Calculated properties

| Compound | Space group | experiment | Method | Remark | Formation energy [eV/atom] |
|---|---|---|---|---|---|
| UAu2Si2 | P4/nmm, no. 129 | - | HSE06 hybrid DFT | not the ground state | -0.47 |
| ScCu2Co | P4/mmm, no. 123 | - | DFT-LDA | - | -0.19 |
| CsK2Ag3C6 | C2/m, no. 12 | - | DFT-LDA | doubtful: it includes the strain energy of another functional's geometry | 0.52 |
| HfGeO4 | P-4m2, no. 115 | - | DFT (PBEsol) | - | -2.48 |
| C6H14Fe2N4O4Te2 | P-1, no. 2 | - | r2SCAN+D3(BJ) | - | -0.19 |
| Ta2W3Sn | Cmmm, no. 65 | - | BEEF-vdW | - | 0.17 |
| Pd2AuIn | P4/mmm | - | r2SCAN meta-GGA | - | -0.47 |
| TaNi7 | P-6m2, no. 187 | - | vdW-DF2 | doubtful: it includes the strain energy of another functional's geometry | -0.06 |
| Nb6CoRh | P-4m2, no. 115 | - | MACE-MPA-0 (machine-learned potential) | - | -0.16 |
| In2GaAs3 | Immm, no. 71 | - | PET-MAD-S 1.6 (machine-learned potential) | - | -0.09 |
| Co7Ir | P-6m2 | - | MACE-MPA-0 (machine-learned potential) | - | 0.01 |
| Ca6SO2F6 | P-31m, no. 162 | - | HSE06+D3(BJ) | - | -3.58 |
| V3HfCN3 | P4/mmm | - | DFT (PBEsol) | - | -1.03 |
| 2H-TaS2 | - | formation enthalpy = -354 kJ/mol (powder, Kubaschewski's thermochemical tables) | DFT-LDA | - | -1.29 |
| Be2Cd2Se3Te | C2, no. 5 | - | DFT (PBEsol) | - | -0.57 |
| SrRu2SiP | I4mm | - | r2SCAN meta-GGA | - | -0.89 |
| Ga3In4BN8 | P3m1 | - | PET-OMat-S (machine-learned potential) | - | -0.05 |
| Sr2NiSeO6 | I4/m | - | r2SCAN+rVV10 | not the ground state; doubtful: it includes the strain energy of another functional's geometry | -2.01 |
| Fe6PtGe | P4/mmm, no. 123 | - | r2SCAN meta-GGA | doubtful: it includes the strain energy of another functional's geometry | -0.07 |
| Fe5Ni2 | C2/m, no. 12 | - | DFT-LDA | doubtful: it includes the strain energy of another functional's geometry | 0.06 |
| Ni4BPb | P4/mmm, no. 123 | - | DFT (PBEsol) | - | -0.01 |
| Fe7Ni2 | P-31m, no. 162 | - | MACE-MPA-0 (machine-learned potential) | - | 0.07 |
| Au6InSb | I4/mmm, no. 139 | - | DFT (PBEsol) | - | -0.05 |
| Bi2Te3O10 | C2/c, no. 15 | - | SCAN | doubtful: it includes the strain energy of another functional's geometry | -1.14 |
| YSiNO2 | Imma, no. 74 | - | r2SCAN meta-GGA | - | -2.60 |
| GeS2 | Pa-3, no. 205 | GeS2 (phase not stated): formation enthalpy = -125.4 kJ/mol (298 K) | rev-vdW-DF2 | - | -0.08 |
| LaPt | P63/mmc, no. 194 | LaPt (Cmcm): formation enthalpy = -199 kJ/mol (298 K, high temperature calorimetry) | rev-vdW-DF2 | - | -1.07 |
| CaGdIrPt | Amm2, no. 38 | - | r2SCAN meta-GGA | - | -0.80 |
| Cd3ZnSTe3 | R3m | - | HSE06 hybrid DFT | doubtful: it includes the strain energy of another functional's geometry | -0.59 |
| CdSc2O4 | P-42m, no. 111 | - | optB88-vdW | doubtful: it includes the strain energy of another functional's geometry | -2.87 |
| ordered AlAs0.875Sb0.125 | I-42m, no. 121 | - | MACE-MPA-0 (machine-learned potential) | - | -0.43 |
| AuGaSTe | P3m1, no. 156 | - | r2SCAN+rVV10 | doubtful: it includes the strain energy of another functional's geometry | -0.12 |